Formula; Symmetry; System; Theory; Result; expt.
Hf2ZrSnO8; P1; -; MACE-MPA-0 (machine-learned potential); "Hill shear modulus 83.42 GPa; Young's modulus E in the Hill approximation 218.3 GPa; Γ-point frequency of the computational cell's topmost phonon branch 717.7 cm-1; ν_H 0.309; speed of sound (longitudinal, polycrystalline) 6.140 km/s; polycrystalline shear wave velocity 3.230 km/s"; -
Br₆Cs₂GePb; Fm3̄m; -; PBEsol; mean atomic volume 36.4 Å³ per atom; -
BiS₃Sb; P2₁/m; nanosheet, 1 layer; r²SCAN+D3(BJ)-ATM; cleavage energy 0.22 J/m^2; -
B1 CsF; -; -; PBEsol; mean atomic volume 26.3 Å³ per atom; volume 27.11 Å³/atom (diffraction)